Computed values

| Compound | Space group | Case | Functional | Result | experimental value |
|---|---|---|---|---|---|
| ferroelectric NbLiO3 | No. 161 | sheared by +4.5% between the [0001] and [11-20] axes | PBEsol+DMFT | largest lasting moment of a d shell in the paramagnet 0.000 μB; largest instantaneous moment of a d shell 1.362 μB | - |
| chalcopyrite GaAgS2 | - | +0.8% isotropic strain within the (110) plane | HSE06 hybrid DFT | volume 21.9 Å³ per atom | unstrained GaAgS2 (I-42d): volume = 21.15 Å³/atom (diffraction) |